| compound | symmetry | system | expt. | theory | remark | computed band gap [eV] |
|---|---|---|---|---|---|---|
| Y2O3 | R-3 | at 2 GPa | Y2O3 (Ia-3) at ambient pressure: band gap 5.6 eV (approximate) | revPBE | - | 4.62 |
| tetragonal LaSi2TaO8 | I-4m2, #119 | at 7.5 GPa | - | HSE03 | - | 4.49 |
| tetragonal sodium lead arsenide (NaPbAs) | P4/nmm, #129 | - | - | DFT (PBEsol) | - | 0.00 |
| Ga2AlN3 | Imm2 | +2% uniaxial strain along [010] | Ga2AlN3 (alloy, P63mc): band gap 4.09 eV (film, photoluminescence peak) | HSE06@PBE | - | 3.69 |
| tetragonal magnesium cadmium zinc oxide (Mg2CdZnO4) | P4mm, #99 | +1.6% uniaxial strain along [110], other dimensions held | - | PBE0@PBE | - | 2.78 |
| trigonal ordered Cd0.5Zn0.5Se | P3m1, #156 | - | Cd0.5Zn0.5Se (alloy, F-43m): band gap 2.1 eV (experimental value quoted from Adachi's 2009 compilation) | PBE+D3 | - | 0.71 |
| FeSi-type manganese monosilicide | - | +1% biaxial strain in the (111) plane | unstrained MnSi (P213): band gap 0 eV (a metal, no gap) | DFT-LDA | - | 0.00 |
| trigonal ordered WS1.5Te0.5 | P3m1, #156 | - | - | r2SCAN+rVV10 | - | 0.50 |
| cubic calcium fluoride | - | on the lattice of CdF2 | unstrained CaF2 (Fm-3m): band gap 12.0 eV | GW (G0W0 from LDA) | - | 10.81 |
| cubic Mg3Bi intermetallic | Pm-3m, #221 | - | - | DFT (PBE) | - | 0.00 |
| monoclinic ordered Ge0.5Si0.5O2 | P21, #4 | +1.5% shear strain between [001] and [010] | - | DFT (PBEsol) | - | 3.98 |
| tetragonal ordered Cs0.5Rb0.5 | P4/mmm, #123 | +2% biaxial strain in the (100) plane | - | PW91 | - | 0.00 |
| monoclinic SnSSe | P21/m, #11 | - | SnSSe (alloy, P-3m1): band gap 1.59 eV (nanostructure, diffuse reflectance) | DFT-LDA | - | 0.62 |
| In3Sn | Cmmm | -0.75% biaxial strain in the (010) plane | unstrained In3Sn (I4/mmm): band gap 0 eV (a metal, no gap) | DFT (PBE) | - | 0.00 |
| SnSiO4 | Pnc2 | - | - | HSE06@PBE | - | 4.42 |
| NbP | I41md | -3% biaxial strain in the (110) plane | unstrained NbP (non-centrosymmetric tetragonal, I41md): band gap 0 eV (metallic, no gap) | DFT (PBE) | doubtful: the gap is so narrow that the bands may be crossed or inverted | 0.02 |